Calculations on NbMoN [#129] with HSE06 yield an electronic density of states near the Fermi level (within about 0.2 eV) of 0.248 states/eV per atom, a G_Hill of 191.4 GPa, a Hill Young's modulus EH of 479.3 GPa, an elastic stiffness constant C11 of 615.4 GPa, an elastic stiffness constant C12 of 208.7 GPa and an elastic stiffness constant C13 of 169.5 GPa.
Calculations on ScNb4Cu [P4/mmm] with r2SCAN+SOC yield an electronic density of states near the Fermi level (within about 0.2 eV) of 0.975 states/eV per atom.
With optB88-vdW, we obtain for Zr₂V₃Ir [#166] an electronic density of states near the Fermi level (within about 0.2 eV) of 0.738 states/eV per atom.
With MS0, we obtain for TiNbSe4 [P2/m] an electronic density of states near the Fermi level (within about 0.2 eV) of 0.433 states/eV per atom.
Calculations on TcAgF₆ [#148] with PBEsol yield an electronic density of states near the Fermi level (within about 0.2 eV) of 1.739 states/eV per atom, a G_Hill of 6.97 GPa, a Hill Young's modulus EH of 17.77 GPa, an elastic stiffness constant C11 of 20.04 GPa, an elastic stiffness constant C12 of 4.99 GPa and an elastic stiffness constant C13 of 11.84 GPa.
With rev-vdW-DF2, we obtain for TaPd5 [Cmmm] an electronic density of states near the Fermi level (within about 0.2 eV) of 0.529 states/eV per atom.
With PBEsol+SOC, we obtain for Eu₂Rh₄AsP₃ [#38] (remark: doubtful) an electronic density of states near the Fermi level (within about 0.2 eV) of 1.116 states/eV per atom.
With vdW-DF2, we obtain for L12 Ni₃Al (-1% uniaxial strain along [001]) an electronic density of states near the Fermi level (within about 0.2 eV) of 0.956 states/eV per atom, an average band velocity magnitude at EF of 2.314 10⁵ m/s, a spin polarisation in the vicinity of the Fermi level of -44.20 %, a maximum atom-resolved spin moment of 0.250 μ_B, a strain energy per atom of 0.374 meV per atom and a uniaxial stress (+ tensile, − compressive) of -0.989 GPa. In the lab, unstrained Ni3Al (cubic Cu3Au type (L1_2), Pm-3m) shows an ordered moment of 0.075 μB (for Ni, magnetisation).